First-principles data

r2SCAN+SOC gives Fr<sub>3</sub>K(SeO<sub>3</sub>)<sub>2</sub> (P-3m1, trigonal) a r2SCAN gap with the coupling of 4.51 eV.

r2SCAN+SOC gives BaCaHg<sub>2</sub>F<sub>8</sub> (I-4m2, tetragonal) a r2SCAN gap with the coupling of 2.86 eV.

r2SCAN+SOC predicts that ilmenite-type CaSnO<sub>3</sub> has a r2SCAN gap with the coupling of 3.79 eV. As measured, CaSnO3 (R-3) has a band gap of 4.4 eV (powder, optical absorption).

r2SCAN+SOC gives Rb<sub>2</sub>KIrO<sub>6</sub> (Fm-3m, cubic) a r2SCAN gap with the coupling of 0.58 eV.

r2SCAN+SOC predicts that CH<sub>5</sub>N<sub>3</sub> (P2<sub>1</sub>2<sub>1</sub>2<sub>1</sub>, orthorhombic) has a r2SCAN gap with the coupling of 4.96 eV.

r2SCAN+SOC predicts that Rb2KNpO5 (Immm) has a r2SCAN gap with the coupling of 0.93 eV.

r2SCAN+SOC predicts that HgSnCl<sub>4</sub> (C2/c, monoclinic) has a r2SCAN gap with the coupling of 2.70 eV.

r2SCAN+SOC predicts that K<sub>3</sub>ScSb<sub>2</sub>O<sub>6</sub> (P-3m1, trigonal) has a r2SCAN gap with the coupling of 3.04 eV.

r2SCAN+SOC predicts that La<sub>2</sub>B<sub>2</sub>C<sub>3</sub> (C2/m, monoclinic) has a r2SCAN gap with the coupling of 0.08 eV.

r2SCAN+SOC predicts that LiYAsH (P4/nmm, tetragonal) has a r2SCAN gap with the coupling of 0.89 eV.

r2SCAN+SOC gives AsSBr (P2<sub>1</sub>/c, monoclinic) a r2SCAN gap with the coupling of 2.15 eV. In the lab, AsSBr (phase not stated) shows an optical gap of 2.67 eV (absorption edge).

r2SCAN+SOC predicts that C<sub>8</sub>H<sub>4</sub>N<sub>4</sub>O<sub>2</sub>Pb (C222<sub>1</sub>, orthorhombic) has a r2SCAN gap with the coupling of 3.68 eV.

r2SCAN+SOC predicts that GaBr2 (Pnna) has a r2SCAN gap with the coupling of 3.14 eV.

r2SCAN+SOC predicts that NbO<sub>2</sub>Br (Pnma, orthorhombic) has a r2SCAN gap with the coupling of 1.96 eV.

r2SCAN+SOC gives Ca2Ta2O7 (P21) a r2SCAN gap with the coupling of 3.88 eV.

r2SCAN+SOC predicts that BiAuS<sub>2</sub> (R-3m, rhombohedral) has a r2SCAN gap with the coupling of 0.44 eV.

r2SCAN+SOC gives K2Cd3Br8 (C2/m) a r2SCAN gap with the coupling of 3.50 eV.

r2SCAN+SOC predicts that TiSn<sub>2</sub>O<sub>4</sub> (P4<sub>2</sub>/mbc, tetragonal) has a r2SCAN gap with the coupling of 1.22 eV. Experimentally, it has an optical gap of 1.5 eV (roughly, the onset of the photovoltage, at an unstated temperature, by surface photovoltage spectroscopy, on a powder).

r2SCAN+SOC predicts that CeBr<sub>3</sub>F (Pmma, orthorhombic) has a r2SCAN gap with the coupling of 0.64 eV.

r2SCAN+SOC predicts that C<sub>6</sub>H<sub>15</sub>Cu<sub>6</sub>NS<sub>5</sub> (P-1, triclinic) has a r2SCAN gap with the coupling of 1.54 eV.

r2SCAN+SOC predicts that BaBi6O4(AsO4)4 (P-1) has a r2SCAN gap with the coupling of 3.38 eV.

r2SCAN+SOC predicts that SrPb<sub>2</sub>SnCl<sub>8</sub> (Pmmm, orthorhombic) has a r2SCAN gap with the coupling of 2.89 eV.

r2SCAN+SOC gives PON<sub>9</sub> (P2<sub>1</sub>/c, monoclinic) a r2SCAN gap with the coupling of 4.38 eV.

r2SCAN+SOC predicts that La8GaAl7O24 (Pm-3m) has a r2SCAN gap with the coupling of 3.99 eV.